PBE+D3(BJ) predicts that Nb3VSe4Te4 (P3m1) (+1% biaxial strain in the (10-10) plane) has a computed band gap of 0.0 eV. HSE06@PBE gives HfZrS2Se2 (P1) (P1 order with 50% unlike pairs) a computed band gap of 2.8 eV. r2SCAN gives NbTaHf2C4 (C2/m, #12) a computed band gap of 0.0 eV. HSE06 gives sillimanite (Al2SiO5) (Pnma) a computed band gap of 7.0 eV. As measured, it has a band gap of 9.1 eV (single crystal, XPS valence edge plus core-level electron energy loss onset). PBE gives MoW2O9 (P-3m1, #164) a computed band gap of 0.3 eV. r2SCAN predicts that GaMn3Li2O8 (R-3m, #166) (at 12 GPa) has a computed band gap of 0.0 eV. r2SCAN predicts that Pb3TiZr2O9 (Cmmm) has a computed band gap of 3.0 eV. PBEsol gives AuScSe2 (P3m1) (+2.4% biaxial strain in the (11-20) plane) a computed band gap of 0.0 eV. PBE0 predicts that GaIn2P3 (Cc, #9) has a computed band gap of 2.7 eV. LDA gives VInP2Cl2 (Pm, #6) ((100) biaxial strain, ε = +1%) a computed band gap of 0.2 eV. PBE predicts that Zn2CaLi (F-43m, #216) has a computed band gap of 0.0 eV. mBJ predicts that Pt3AlAgO8 (R3m, #160) has a computed band gap of 1.5 eV.